Computed values

Within DFT (PBEsol), cubic CsRbZnSe (#216) is found to have a heat of formation of -0.50 eV per atom. triclinic MnCr2Se4 (#2) (-1% isotropic strain within the (001) plane) was studied in SCAN+rVV10, where its theoretical energy gap equals 0.67 eV. Within DFT (PBEsol), HgZnSTe (I212121) (-0.75% uniaxial strain along [001]) is found to have a ΔE vs. the undeformed cell of 0.153 meV/atom and a σ (uniaxial, tension positive) of -0.247 GPa. Within BLYP, AgSbF6 (R-3) is found to have a V/N of 18.4 A^3/atom. In the lab, AgSbF6 (Ia-3) shows a volume of 14.93 Å³/atom (diffraction). orthorhombic ordered Mg0.8Zn0.2O (#71) (pressurized to 2 GPa) was studied in r2SCAN meta-GGA, where its longest Mg–neighbour distance in the first coordination sphere equals 2.099 Å and its volumetric strain equals -1.112 %. Within LMBJ, monoclinic BaAs2P (#12) is found to have a hole conductivity effective mass (directional harmonic mean) of 0.664 mₑ. Within WC, Ca3MgSe4 (Pm-3m) is found to have a heat of formation of -1.83 eV per atom. monoclinic Ba4AsSe2F (#10) was studied in PET-MAD-S 1.6+D3(BJ) (machine-learned potential), where its frequency of the lowest Γ-point optical mode (negative values denote imaginary frequencies) equals -74.01 1/cm. Within PET-MAD-S 1.6 (machine-learned potential), tetragonal SrGa2SiN4 (#121) is found to have a V/N of 12.2 A^3/atom. NaCdPO4 (I-4) was studied in optB88-vdW, where its heat of formation equals -2.04 eV per atom. Within MS-B86bl, monoclinic ZnAlSiN3 (#4) is found to have a V/N of 10.5 A^3/atom. tetragonal ScPt2Cu (#139) was studied in PET-MAD-S 1.6 (machine-learned potential), where its B0 equals 150 GPa.